{"formula": "PtSnS3Te", "sg": "P3m1, no. 156", "case": "+1.6% [11-20] uniaxial strain", "xc": "TPSS", "calculated VBM–CBM gap [eV]": 0.00}
{"formula": "NiVSi", "sg": "P-62m, no. 189", "xc": "rSCAN", "remark": "not the ground state", "N(E) within ~0.2 eV of E_F [states/eV per atom]": 0.484, "spin polarization around the Fermi energy [%]": 8.57, "max. atomic spin moment m_s [Bohr magnetons]": 1.318}
{"formula": "Sn2TiMoSe8", "sg": "C2/m, no. 12", "xc": "OFR2", "remark": "doubtful: it includes the strain energy of another functional's geometry", "formation enthalpy [eV/atom]": -0.56}
{"formula": "RuScBa2O6", "sg": "Fm-3m, no. 225", "xc": "r2SCAN", "remark": "not the ground state", "magnetic moment [μ_B/atom]": 0.30}
{"formula": "Ba4SiF4", "sg": "C2/m, no. 12", "xc": "HSE06", "calculated VBM–CBM gap [eV]": 0.00}
{"formula": "HfNa2F6", "sg": "Immm, no. 71", "xc": "LDA+U", "remark": "doubtful", "hole effective mass m_h* harmonically averaged over directions [mₑ]": 3.704}
{"formula": "Ba3SrMg2Si4O14", "sg": "Cm", "case": "+3% uniaxial strain along [010], other dimensions held", "xc": "r2SCAN", "elastic strain energy [meV/atom]": 6.148, "uniaxial stress (+ tensile, − compressive) [GPa]": 4.756}
{"formula": "AlCoNbLi", "sg": "P-43m, no. 215", "xc": "MS0", "remark": "doubtful: it includes the strain energy of another functional's geometry", "ΔE relative to the F-43m configuration [meV/atom]": 193.1}
{"formula": "ZnHgMg3S5", "sg": "R3m, no. 160", "xc": "SCAN", "remark": "doubtful: it includes the strain energy of another functional's geometry", "formation enthalpy [eV/atom]": -1.21}
{"formula": "MnLaO3", "sg": "P4/mbm, no. 127", "xc": "r2SCAN", "calculated density [g/cm^3]": 6.732, "average nearest-neighbour interatomic distance [Å]": 2.086, "cell parameter a [Å]": 5.497, "unit-cell parameter c [Å]": 3.948, "avg. NN distance at the Mn site (6 neighbors) [Å]": 1.976, "observed": "MnLaO3 (orthorhombic perovskite, Pnma): density 6.57 g/cm³ (0.02% Mn4+, from lattice constants)"}
{"formula": "Ga2InTeSe2", "case": "sheet, +3% in-plane uniaxial strain perpendicular to the shortest lattice vector, other dimensions fixed", "xc": "LDA", "m_e* [mₑ]": 0.15}
{"formula": "Al4Ga2N3As3", "sg": "Cm, no. 8", "case": "+2% [010] uniaxial strain", "xc": "mBEEF", "N(E) within ~0.4 eV of E_F [states/eV per atom]": 0.062}
{"formula": "Ru3Ta", "sg": "Pm-3m, no. 221", "case": "keeping the VRu3 lattice", "xc": "HSE06", "elastic constant C44 [GPa]": 267.4, "Poisson's ratio from the Hill-averaged bulk and shear moduli": 0.324, "longitudinal acoustic velocity (polycrystalline average) [km s⁻¹]": 6.686, "polycrystalline shear wave velocity [km s⁻¹]": 3.411, "Debye temperature (elastic) [K]": 481.7}
{"formula": "HgPbMn2Te4", "sg": "C2/m", "xc": "PBEsol+DMFT", "maximum dynamically screened moment of a d shell in the paramagnetic state [Bohr magnetons]": 4.187, "largest unscreened (instantaneous) d-shell local moment [Bohr magnetons]": 4.254}
{"formula": "FeMn2Ca3O9", "sg": "P3m1, no. 156", "case": "keeping the Sr3Mn2FeO9 lattice", "xc": "HSE06", "calculated VBM–CBM gap [eV]": 0.00}
{"formula": "CCl4", "sg": "Fdd2, no. 43", "xc": "r2SCAN+D3(BJ)", "atomic volume [Å^3/atom]": 26.1}
{"formula": "MnCo2Al", "sg": "Fm-3m", "xc": "r2SCAN+rVV10", "calculated VBM–CBM gap [eV]": 0.00}
{"formula": "ZrHfSnSe6", "sg": "P3m1", "xc": "BEEF-vdW", "formation enthalpy [eV/atom]": -1.00}
{"formula": "Al2Mn3Ge", "sg": "Cmmm, no. 65", "xc": "r2SCAN", "formation enthalpy [eV/atom]": -0.23}
{"formula": "MgCd3O4", "sg": "Cmmm", "case": "Imma order", "xc": "HSE06", "calculated VBM–CBM gap [eV]": 1.34}
{"formula": "As2SSe2", "sg": "R-3m, no. 166", "case": "+1.2% [11-20] uniaxial strain", "xc": "HSE06+D3", "atomic volume [Å^3/atom]": 22.0}
{"formula": "Pb4SSe2Te", "sg": "P4/mmm, no. 123", "xc": "PBEsol", "formation enthalpy [eV/atom]": -0.47}
{"formula": "Sc2InO", "sg": "R-3m", "xc": "r2SCAN", "formation enthalpy [eV/atom]": -1.84}
{"formula": "Fe13Ge3", "sg": "Pm-3m", "case": "+1.5% biaxial strain in the (001) plane", "xc": "PBEsol+DMFT", "maximum dynamically screened moment of a d shell in the paramagnetic state [Bohr magnetons]": 2.303, "largest unscreened (instantaneous) d-shell local moment [Bohr magnetons]": 2.569}
{"formula": "MgHg3S4", "sg": "C2/m", "xc": "SG4", "hole effective mass m_h* harmonically averaged over directions [mₑ]": 0.414}
{"formula": "Ti8Ge", "sg": "I4/mmm, no. 139", "case": "+1% [110] uniaxial strain", "xc": "r2SCAN", "mean ε_trans [%]": -0.387}
{"formula": "Nb4W", "sg": "C2/m, no. 12", "xc": "PBEsol", "N(E) within ~0.2 eV of E_F [states/eV per atom]": 1.167}
{"formula": "Fe3CoMn2", "sg": "Cmmm, no. 65", "xc": "SevenNet-l3i5 (machine-learned potential)", "atomic volume [Å^3/atom]": 10.7}
{"formula": "Sn2Mn3", "sg": "Pnma, no. 62", "xc": "r2SCAN", "N(E) within ~0.4 eV of E_F [states/eV per atom]": 0.615, "spin polarization around the Fermi energy [%]": -32.10, "max. atomic spin moment m_s [Bohr magnetons]": 3.323, "observed": "ordered moment 3 μB (powder, for Mn, neutron diffraction at low temperature)"}
{"formula": "Nb3Sb2", "sg": "R-3m, no. 166", "case": "under 4 GPa pressure", "xc": "r2SCAN", "ΔV/V_0 [%]": -2.919}
{"formula": "Cs2SiF6", "sg": "Fm-3m, no. 225", "xc": "PBEsol", "atomic volume [Å^3/atom]": 19.1, "observed": "volume 19.52 Å³/atom (diffraction)"}
{"formula": "SbAs3Se6", "sg": "P21/m, no. 11", "xc": "PET-OMAD-S+D3(BJ) (machine-learned potential)", "remark": "without LO-TO splitting", "highest phonon wavenumber at q = 0 (without LO–TO splitting) [cm-1]": 238}